First-principles data

Formula; Space group; experiment; Theory; Result
Br₅Rh₂Te; P-1; -; r2SCAN+D4; calculated density 5.89 g/cm³
Co₂Pd₂Re; P6₃/mmc; -; r2SCAN meta-GGA; "largest atomic magnetic moment 1.92 μ_B; magnetization 0.00 T; absolute DOS spin polarization at EF 0.0 %; energy of the lowest non-ferromagnetic order relative to the ferromagnetic state -60 meV per magnetic atom"
Al₂SrTe₄; I422; -; r2SCAN+rVV10; formation energy -0.99 eV per atom
BaNbS₃; P6₃/mmc; -; r2SCAN+rVV10; "calculated density 4.66 g/cm³; energy relative to competing phases -3 meV/atom; cohesive energy per atom 5.41 eV per atom; D(EF) 0.26 per eV per atom"
As₂Ba₂Sr₂Te; R-3m; -; G0W0 from r2SCAN (with r2SCAN's spin-orbit coupling added); "calculated spin-orbit-corrected G0W0 minimum direct gap 2.57 eV; calculated offset of the smallest direct gap above the band gap in G0W0 with SOC 0.03 eV"
Ni₄SiTi; Cmmm; -; r2SCAN meta-GGA; formation energy -0.43 eV per atom
InIr₂LuS₆; R3; -; r2SCAN meta-GGA; mean atomic volume 19.6 Å3/atom
vanadium(II) oxide; Pmmn; -; r2SCAN meta-GGA; bulk modulus B0 187 GPa
lead(II) selenite; Pnma; PbSeO3 (monoclinic, P21/m): formation enthalpy = -537.6 kJ/mol (298 K); GGA-PBE; formation energy -1.02 eV per atom
ordered NiTe₀.₅Se₁.₅; P2₁; -; r2SCAN meta-GGA; formation energy -0.27 eV per atom
Nb₅Ni₂Os₁₁; Cmmm; -; r2SCAN meta-GGA; "calculated density 16.85 g/cm³; cohesive energy per atom 7.40 eV per atom; D(EF) 0.85 per eV per atom"
manganese(IV) fluoride; Fdd2; -; r2SCAN+rVV10; magnetic moment 0.60 μ_B/atom
BaHgSe₂; Pmc2₁; band gap = 1.56 eV (optical diffuse reflectance spectroscopy); HSEsol; "calculated lowest direct bandgap 1.59 eV; calculated band gap with SOC 1.44 eV; calculated density 6.76 g/cm³; energy relative to competing phases -8 meV/atom"
Na₄O₄V; P-1; -; r2SCAN meta-GGA; formation energy -2.07 eV per atom
BiCl₂CuSe; Pnma; -; r2SCAN+D4; formation energy -0.74 eV per atom
Ho3Pd4Si4; Immm; -; GGA-PBE; "calculated density 8.75 g/cm³; energy relative to competing phases 25 meV/atom; D(EF) 0.66 per eV per atom"